DFT results

Formula & Symmetry & Case & Theory & Volume [Å³ per atom] & measured \\
\hline
Cs$_{2}$LiInCl$_{6}$ & R$\bar{3}$m, No. 166 & - & DFT (PBEsol) & 27 & volume 28.02 Å³/atom (diffraction) \\
Mn$_{4}$Ir$_{3}$RhSi$_{4}$ & Pm, No. 6 & -2.4% uniaxial strain along [010] & DFT (PBE) & 14 & - \\
Ga$_{3}$Al & P4/mmm, No. 123 & - & DFT (PBE) & 18 & - \\
TiMnS4 & P21/c & - & DFT (PBEsol) & 16 & - \\
LaY$_{2}$ScO$_{6}$ & P3m1, No. 156 & - & MACE-MPA-0 (machine-learned potential) & 14 & - \\
Co2Ni2Al3 & R-3m & - & PET-OMat-S (machine-learned potential) & 12 & - \\
GeTiO$_{4}$ & P6$_{3}$mc, No. 186 & - & r2SCAN+D3(BJ) & 22 & - \\
Hf$_{3}$Mo$_{3}$CN$_{5}$ & P2/m, No. 10 & - & r2SCAN+rVV10 & 11 & - \\
TiV$_{2}$NbO$_{8}$ & Cmmm, No. 65 & -1.5% biaxial strain in the (001) plane & PET-OMat-S (machine-learned potential) & 11 & - \\
Au$_{2}$CuSn$_{3}$ & C2/m, No. 12 & -3.6% biaxial strain in the (100) plane & PET-MAD-S 1.6 (machine-learned potential) & 21 & - \\
MoV$_{3}$O$_{8}$ & Cm, No. 8 & at 3 GPa & DFT (LDA) & 11 & - \\
ruthenium(III) bromide (RuBr$_{3}$) & P6$_{3}$/mcm, No. 193 & +1.2% biaxial strain in the (0001) plane & r2SCAN+D3(BJ) & 27 & unstrained RuBr3 (P63/mcm): volume 26.69 Å³/atom (293 K, diffraction) \\